Computed values

Be2CrF6 (P21/c) by r2SCAN+U+rVV10 → ΔEf -3.21 eV/atom
HfOSe (#129) by r²SCAN → ΔEf -2.62 eV/atom
ScVMo2C4 (#164) by r²SCAN → magnetic moment per atom 0.04 μB per atom
V2OBr2 (#70) by r2SCAN+U → maximum local magnetic moment 2.16 μ_B, magnetization 0.00 T, min(E_non-FM) − EFM -118 meV per magnetic atom
CuCoF6 (#12) by r2SCAN+U → min(E_non-FM) − EFM -200 meV per magnetic atom
Ta2OsIrSi2 (P21/m) by PBE → magnetic moment per atom 0.00 μB per atom
ScZr (P-6m2) by PBE → atomic volume 23.8 A^3/atom
V2WReB4 (Imm2) by PBE → shear modulus G 219 GPa, Young's modulus of elasticity 533 GPa
TlSO2Br (#59) by HSE06 → calculated band gap 2.65 eV
Sc3NiGa3Si2 (P-62m) by r²SCAN → ΔEf -0.71 eV/atom
K3CuCoO4 (#2) by r²SCAN → crystal density 2.96 g/cc, E_compound − E_competing phases 69 meV/atom, cohesive energy 3.80 eV/atom
UO2(O2)·4H2O (C2/c) by r²SCAN → crystal density 3.74 g/cc, E_compound − E_competing phases 18 meV/atom, cohesive energy 4.24 eV/atom; vs observed: density = 3.58 g/cm³ (studtite, synthetic, measured specific gravity)
Lu2Hf3O9 (P1) by PBE → crystal density 9.92 g/cc, E_compound − E_competing phases 38 meV/atom, cohesive energy 7.43 eV/atom
ThNiAl3 (#107) by r²SCAN → magnetic moment per atom 0.00 μB per atom
LuMn2B2 (#139) by r²SCAN → crystal density 8.70 g/cc, E_compound − E_competing phases 19 meV/atom, cohesive energy 5.08 eV/atom, D(EF) 0.40 per eV per atom
BaCa2As2 (#164) by HSE06 with spin-orbit coupling → energy gap Eg from the HSE06 hybrid functional with spin–orbit interaction 2.00 eV, spin-orbit split-off energy ΔSO (HSE06) 0.251 eV, VB-edge spin splitting Δv from HSE06 0.000 meV, Rashba parameter at the valence band maximum (HSE06) 0.00 eV Å, spin splitting at the bottom of the conduction band with the HSE06 hybrid functional 0.000 meV, Rashba parameter at the conduction band minimum (HSE06) 0.00 eV Å
AuBrF (#122) by rev-vdW-DF2 → ΔEf -0.52 eV/atom
LiO3 (#8) by r²SCAN → magnetic moment per atom 0.00 μB per atom
Tl3BiCl6 (P42/mmc) by PBE → ΔEf -1.08 eV/atom
Sr2ZnO2Cl2 (#139) by HSE06 → calculated Eg (direct) 5.09 eV, crystal density 4.48 g/cc, E_compound − E_competing phases 26 meV/atom
Sc3AlN4 (#65) by r²SCAN → crystal density 4.25 g/cc, E_compound − E_competing phases 142 meV/atom, cohesive energy 6.25 eV/atom
Sr2La6O11 (#12) by r²SCAN → atomic volume 17.6 A^3/atom
Y6NiCl10 (#2) by r2SCAN+rVV10 → ΔEf -2.22 eV/atom
Ta3SI7 (#186) by DD-r2SCANH with spin-orbit coupling → calculated band gap 1.45 eV
marcasite OsN2 by r²SCAN → crystal density 13.34 g/cc, E_compound − E_competing phases 460 meV/atom, cohesive energy 5.45 eV/atom, D(EF) 0.20 per eV per atom
PaPtGe (#44) by r²SCAN → crystal density 13.97 g/cc, E_compound − E_competing phases -137 meV/atom, cohesive energy 6.27 eV/atom, D(EF) 0.43 per eV per atom
YPtSb (F-43m) by r²SCAN → atomic volume 23.8 A^3/atom; vs observed: volume = 23.05 Å³/atom (diffraction)
CsW3O9 (#191) by r²SCAN → ΔEf -2.40 eV/atom
NiV2O6 (#162) by PBE → atomic volume 9.8 A^3/atom; vs observed: NiV2O6 (P-1): volume = 10.88 Å³/atom (diffraction)
TiCl3 (P-1) by r2SCAN+U+rVV10 → ΔEf -1.90 eV/atom; vs observed: TiCl3 (phase not stated): formation enthalpy = -165 kcal/mol (298 K)
Tl2TeO6 (P312) by r²SCAN → ΔEf -0.86 eV/atom
FeCo2Ir2 (#166) by r2SCAN with spin-orbit coupling, self-consistent → magnetic anisotropy constant K (r²SCAN, self-consistent) 6.03 MJ/m³, MAE per magnetic atom (r2SCAN, self-consistent) 0.794 meV